Simulation summary

[HSEsol] CaSi2Se5 (Cmce): formation energy = -0.93 eV/atom
[HSEsol] Tl₂Ag₇Zn₁₆Al₇Te₃₂ (Cmm2), no spin: density = 5.70 g/cm³
[DFT (r2SCAN)] FeGa (P6/mmm): volume = 14.9 Å³/atom; vs lab value: FeGa (R-3m): volume = 13.33 Å³/atom (diffraction)
[hybrid DFT (HSE06)] GaAl(BO₃)₂ (R3̄): volume = 8.2 Å³/atom
[hybrid DFT (HSE06)] LaGaTe₂ (P2₁/m): calculated least direct gap = 1.57 eV
[DFT (r2SCAN)] Pt₂FeAl (P4/mmm): density = 13.95 g/cm³, energy above competing phases = 24 meV/atom, cohesive energy = 5.60 eV/atom, states at Fermi level = 0.34 per eV per atom
[hybrid DFT (HSE06)] Rb₂Os₂O₉ (P1): calculated band gap = 2.78 eV
[DFT (r2SCAN)] Co₂TiSi (P4/mmm): largest atomic moment = 1.13 μB, magnetisation = 0.51 T, size of the spin polarisation at Fermi level = 89 %, lead of parallel spins over the best other order = 16 meV per magnetic atom; vs lab value: Co2TiSi (phase not stated): saturation moment per atom = 0.49 μB (low temperature compared to Tc, SQUID magnetometry)
[r2SCAN+rVV10] Cs₆Pb₅InBr₁₈ (P1̄), (2̄12) slab: surface energy = 0.24 J/m2
[DFT (r2SCAN)] AuBe5-type ZrNi5 (F-43m): root-mean-square Fermi velocity = 2.14 10⁵ m/s, plasma frequency along a = 2.67 eV, plasma frequency along b = 2.67 eV, plasma frequency along c = 2.67 eV
[r2SCAN+rVV10] BaPbS₂ (I4₁/amd), (100) slab: surface energy = 0.39 J/m2
[DFT (r2SCAN)] CeIn₇(BO₃)₈ (R3̄), neutral V_O, O-rich: formation energy = 5.43 eV
[r2SCAN+rVV10] CuInSe2 (P2/m): formation energy = -0.44 eV/atom; vs lab value: CuInSe2 (I-42d): formation enthalpy = -200 kJ/mol, or -0.52 eV/atom
[DFT (r2SCAN)] MgPtIn (F4̄3m), (110) slab: work function = 4.04 eV
[BEEF-vdW, on RPBE's structures] ScAu₂In (P4/mmm), (001) slab, slab: large: adsorption energy of H by BEEF-vdW = 0.15 eV, adsorption energy of S by BEEF-vdW = -0.94 eV, adsorption energy of H less that of S by BEEF-vdW = 1.09 eV
[DFT (r2SCAN)] Rh3Pd4As10P4 (P21/c), (100) surface, slab: large: adsorption energy of CO by r2SCAN = -0.72 eV
[DFT (r2SCAN)] GdNi3 (R-3m): calculated band gap = 0.00 eV
[r2SCAN+rVV10] HgCd3TeS3 (Cm): net magnetic moment = 0.00 μB/atom
[r2SCAN+U+rVV10] MgV₂F₁₂ (R3̄): shear modulus = 18 GPa, Young's modulus = 43 GPa
[hybrid DFT (HSE06)] pyrochlore Tm₂Ti₂O₇ (remark: 4f levels left out): calculated band gap = 4.51 eV
[the study of adsorption in HSE06+D4 (starting from r2SCAN's structures)] NaAgGa₂O₄ (Pc), (010) slab, slab: large: adsorption energy of H2O by HSE06+D4 = -0.97 eV
[HSEsol] PrAg₁₆Ga₈Al₇Se₃₂ (P4̄): volume = 24.5 Å³/atom
[hybrid DFT (HSE06)] PtSnS (Pca2₁): calculated band gap = 1.04 eV
[DFT (r2SCAN)] Ti₄CuO₂ (P6₃/mmc): volume = 12.2 Å³/atom
[DFT (r2SCAN)] Sc4Co7Ge6 (Im-3m): volume = 14.0 Å³/atom
[r2SCAN+D4] Bi₄NbO₇Cl₃ (Cm): net magnetic moment = 0.00 μB/atom
[DFT (r2SCAN)] BaTiP₂ (P4/nmm): bulk modulus = 59 GPa
[DFT (r2SCAN)] Na₂Zr₇N₁₀ (P2₁/m): formation energy = -1.64 eV/atom
[DFT (r2SCAN)] Ag₂Se (P2₁/c): volume = 20.8 Å³/atom; vs lab value: Ag2Se (P212121): volume = 19.86 Å³/atom (290 K, diffraction)
[hybrid DFT (HSE06)] YCuOTe (P4/nmm): calculated band gap = 2.14 eV
[the study of a defect (r2SCAN+rVV10, against HSE06's band edges)] Zn₄Sb₂Te₃ (I4₁/amd), Hᵢ: defect's formation energy in mid-gap, under the growth that favours it = 1.71 eV
[DFT (r2SCAN)] Y₄AgGe₂Si₃ (R3̄m): net magnetic moment = 0.00 μB/atom